HSE gives O4WZn (space group P2/c) (remark: of the electrons alone, at long wavelengths) a n of 2.11 and a double refraction of 0.142. In the lab, O4WZn (P2/c) shows a refractive index of 2.19 (single crystal, at 633 nm).
HSEsol predicts that Cr2O3 (space group R-3c) (remark: of the electrons alone, at long wavelengths) has a n of 2.32 and a double refraction of 0.0431. Experimentally, it has a refractive index of 2.5 (at 589.3 nm, 293 K).
r2SCAN with spin-orbit coupling gives CuInTe2 (space group I-42d) (on the r2SCAN+rVV10 structure) (remark: by independent particles and with the shift to HSE06's gap, at long wavelengths) a n of 3.24 and a double refraction of 0.0885. Experiment gives CuInTe2 (I-42d) a refractive index of 3.05 (300 K, long-wavelength limit).
r²SCAN gives rock-salt IK (on the r2SCAN+rVV10 structure) (remark: of the electrons alone, at long wavelengths) a n of 1.67 and a double refraction of 0.000. When IK (Fm-3m) is measured, the refractive index is 1.667 (cubic, at 589 nm).
BLYP gives olivine LiMgO4P (remark: of the electrons alone, at long wavelengths) a n of 1.62 and a double refraction of 0.0193.
r2SCAN0 gives tetragonal spinel LiNbO4Zn (space group P4_322) (remark: of the electrons alone, at long wavelengths) a n of 1.94 and a double refraction of 0.0299.
LDA predicts that Ca4GdO(BO3)3 (space group Cm) (remark: of the electrons alone, at long wavelengths) has a n of 1.83 and a double refraction of 0.0327. As measured, it has a size of the birefringence of 0.033 (single crystal, at 1064 nm).
r²SCAN predicts that double perovskite La2MgO6Ti (on the r2SCAN+D4 structure) (remark: of the electrons alone, at long wavelengths) has a n of 2.19 and a double refraction of 0.0329.
RPBE predicts that orthorhombic AlGdO3 (remark: of the electrons alone, at long wavelengths) has a n of 2.12 and a double refraction of 0.0321.
HSE06+D3 gives rock-salt CaS (remark: of the electrons alone, at long wavelengths) a n of 2.13 and a double refraction of 0.000.
r2SCAN with independent particles and r2SCAN's gap, at long wavelengths gives cristobalite-type BO4P (on the r2SCAN structure) a n of 1.61 and a double refraction of 0.0134. Experimentally, it has a refractive index of 1.597 (high-cristobalite type, at 589 nm, mean index) and a size of the birefringence of 0.0052 (at 1014 nm).
r2SCAN+rVV10 with independent particles and r2SCAN+rVV10's gap, at long wavelengths predicts that CsCl-type CsI (on the r2SCAN+rVV10 structure) has a n of 1.87 and a double refraction of 0.000. When it is measured, the refractive index is 1.7876 (at 589.3 nm).
r2SCAN0 predicts that HgIn2Te4 (space group I-42m) (remark: of the electrons alone, at long wavelengths) has a n of 2.84 and a double refraction of 0.000228.
PBE+U gives hübnerite (MnO4W) (remark: of the electrons alone, at long wavelengths) a n of 2.22 and a double refraction of 0.165. In the lab, it shows a refractive index of 2.22 (huebnerite, at 589 nm) and a size of the birefringence of 0.13 (hübnerite, single crystal, at 589 nm).
r2SCAN+U+rVV10 with independent particles and HSE06's gap, at 589 nm predicts that Br2CuO2Sr2 (space group I4/mmm) (on the r2SCAN+U+rVV10 structure) has a n of 2.06 and a double refraction of 0.204.
HSEsol gives Ca2ZnSi2O7 (space group P-421m) (remark: of the electrons alone, at long wavelengths) a n of 1.67 and a double refraction of 0.00793. Experimentally, Ca2ZnSi2O7 (P-421m) has a refractive index of 1.66 (hardystonite, at 589 nm, along c).
r2SCAN+D3 predicts that euclase (AlBeHO5Si) (remark: of the electrons alone, at long wavelengths) has a n of 1.66 and a double refraction of 0.0196. When AlBeHO5Si (P21/c) is measured, the refractive index is 1.655 (euclase, single crystal, at 589 nm, single value) and the size of the birefringence is 0.019 (euclase, single crystal, at 589 nm).
B3LYP gives monoclinic LaNbO4 (remark: of the electrons alone, at long wavelengths) a n of 2.00 and a double refraction of 0.0485. As measured, it has a refractive index of 2.2 (at 589 nm, greatest principal value).
PBE+D3 gives spinel CdIn2S4 (remark: of the electrons alone, at long wavelengths) a n of 2.67 and a double refraction of 0.000. Measurements on it find a refractive index of 2.55.
GGA-PBEsol gives ZnMoO4 (space group P-1) (remark: of the electrons alone, at long wavelengths) a n of 1.95 and a double refraction of 0.0739.
HSE06+D3 gives BeTe (space group F-43m) (remark: of the electrons alone, at long wavelengths) a n of 2.63 and a double refraction of 0.000. When it is measured, the refractive index is 2.65 (at 589 nm).
HSE predicts that perovskite KCoF3 (space group Pm-3m) (on the r2SCAN+U structure) (remark: on the structure from r²SCAN+U, of the electrons alone, at long wavelengths) has a n of 1.50 and a double refraction of 0.000. When it is measured, the refractive index is 1.468 (powder, at 589 nm, grain immersion).
r2SCAN with independent particles and G0W0's gap, at long wavelengths predicts that cubic Mg2Sn (on the r2SCAN structure) has a n of 3.88 and a double refraction of 0.000. In experiments on it, the refractive index is 4.2 (at 550 nm, approximate value).
HSE gives double perovskite Ba2GdNbO6 (space group I4/m) (on the r2SCAN+rVV10 structure) (remark: on the structure from r²SCAN+rVV10, of the electrons alone, at long wavelengths) a n of 2.07 and a double refraction of 0.0169.
LDA predicts that BaN6 (space group P2_1/m) (remark: of the electrons alone, at long wavelengths) has a n of 1.82 and a double refraction of 0.347.
B3LYP predicts that ILi (space group Fm-3m) (remark: of the electrons alone, at long wavelengths) has a n of 1.91 and a double refraction of 0.000. In the lab, ILi (Fm-3m) shows a refractive index of 1.96 (298 K, Eu-activated).
revPBE predicts that scheelite-type PbWO4 (space group I41/a) (remark: of the electrons alone, at long wavelengths) has a n of 2.13 and a double refraction of 0.0621. Measurements on it find a refractive index of 2.2 (at emission maximum, 420-425 nm) and a size of the birefringence of 0.08 (stolzite, at 589 nm).
LDA predicts that monoclinic Nd2O7Ti2 (space group P2_1) (remark: of the electrons alone, at long wavelengths) has a n of 2.38 and a double refraction of 0.109.
HSE predicts that alpha-Sb2Te3 (remark: of the electrons alone, at long wavelengths) has a n of 5.09 and a double refraction of 2.10. When Sb2Te3 (R-3m) is measured, the refractive index is 9 (trigonal).
GGA-PBE predicts that BiO4Ta (space group Pnna) (remark: of the electrons alone, at long wavelengths) has a n of 2.40 and a double refraction of 0.0751.
GGA-PBE gives barite-type ClKO4 (remark: of the electrons alone, at long wavelengths) a n of 1.47 and a double refraction of 0.00438. Measurements on it find a refractive index of 1.471 (at 589 nm).
HSE predicts that Sr2CuO2Cl2 (space group I4/mmm) (on the r2SCAN+D4 structure) (remark: on the structure from r²SCAN+D4, of the electrons alone, at long wavelengths) has a n of 1.94 and a double refraction of 0.137.